crystal, symmetry, case, theory, remark, result, experimental value
trigonal TiNb5Al2C4, P3m1, -, HISS, -, average DOS within approximately ±0.4 eV of the Fermi level 0.222 states/eV per atom, -
WCoPt, Imm2, "neutral W-on-Pt antisite, 27-atom cell", HSEsol, -, average DOS within approximately ±0.4 eV of the Fermi level 0.521 states/eV per atom, -
MgTi2O4, I41/amd, "Cd substituting for Ti, 1 in 8", HSE06, doubtful: the cell isn't fully relaxed, average DOS within approximately ±0.4 eV of the Fermi level 0.077 states/eV per atom; electron spin polarization in an energy window around E_F 100 %; total spin moment per cell 6 μB; largest atomic spin magnetic moment 0.742 μB, -
monoclinic MgAu5Ag2, C2/m, -, r2SCAN+SOC, -, average DOS within approximately ±0.4 eV of the Fermi level 0.278 states/eV per atom, -
hexagonal Na2LiAu3, P6_3/mmc, -, GAM, -, average DOS within approximately ±0.4 eV of the Fermi level 0.286 states/eV per atom, -
monoclinic Hf10PtSb5, C2, "neutral Sb vacancy (V_Sb) (next to 10 Hf), supercell size: 32 atoms", HSE06, -, average DOS within approximately ±0.4 eV of the Fermi level 0.549 states/eV per atom, -
monoclinic TaTi5O12, C2/m, "substitutional N impurity at the O site (N_O) (site 2 of 5), 1/24 substitution", GFN1-xTB (tight binding), -, average DOS within approximately ±0.4 eV of the Fermi level 0.565 states/eV per atom, -
rhombohedral La6BiO12, R-3, "substitutional F impurity at the O site (F_O) (next to 1 Bi), 1/24 substitution", PBEsol, -, average DOS within approximately ±0.4 eV of the Fermi level 0.706 states/eV per atom, -
orthorhombic GaAl3N2Sb2, Cmm2, -, MS-B86bl, -, average DOS within approximately ±0.4 eV of the Fermi level 0.216 states/eV per atom, -
orthorhombic MoP2, Cmc2_1, "substitutional Ta impurity at the Mo site (Ta_Mo), 1/12 substitution", HSE06, -, average DOS within approximately ±0.4 eV of the Fermi level 0.129 states/eV per atom, -
L12 Ni3Al, -, -, v2-sregTM, -, average DOS within approximately ±0.4 eV of the Fermi level 0.703 states/eV per atom; electron spin polarization in an energy window around E_F -39.36 %; largest atomic spin magnetic moment 0.302 μB, "ordered moment = 0.075 μB (cubic Cu3Au type (L1_2), for Ni, magnetisation)"
tetragonal PtAl2In2Ga, P-4m2, -, r2SCAN, -, average DOS within approximately ±0.4 eV of the Fermi level 0.283 states/eV per atom; isotropic shear modulus μ (Hill approximation) 28.35 GPa; Hill Young's modulus E_H 76.40 GPa; enthalpy of mixing ΔH_mix from the P4/mmm end members PtAl4Ga and PtIn4Ga 73.81 meV atom⁻¹; Poisson's ratio ν_H in the Hill approximation 0.347; longitudinal wave speed c_L in a polycrystal 4.034 km s⁻¹, -
hexagonal CaZr3N4, P6_3/mmc, "substitutional Ti impurity at the Zr site (Ti_Zr) (site 2 of 2), 1/18 substitution", LDA, -, average DOS within approximately ±0.4 eV of the Fermi level 0.256 states/eV per atom, -
tetragonal CaY2SnN, P4/mmm, "neutral N self-interstitial (N_i), supercell size: 30 atoms", LDA, -, average DOS within approximately ±0.4 eV of the Fermi level 0.373 states/eV per atom, -
tetragonal MgWRh2, P4/mmm, "substitutional Zr impurity at the W site (Zr_W), 1/8 substitution", PBEsol, -, average DOS within approximately ±0.4 eV of the Fermi level 0.577 states/eV per atom, -
trigonal Co4Ag5Cu3, P3m1, "substitutional Au impurity at the Ag site (Au_Ag) (site 5 of 5), with 20% gold", HSEsol, -, average DOS within approximately ±0.4 eV of the Fermi level 0.303 states/eV per atom; electron spin polarization in an energy window around E_F -26.48 %; total spin moment per cell 8.417 μB; largest atomic spin magnetic moment 2.269 μB, -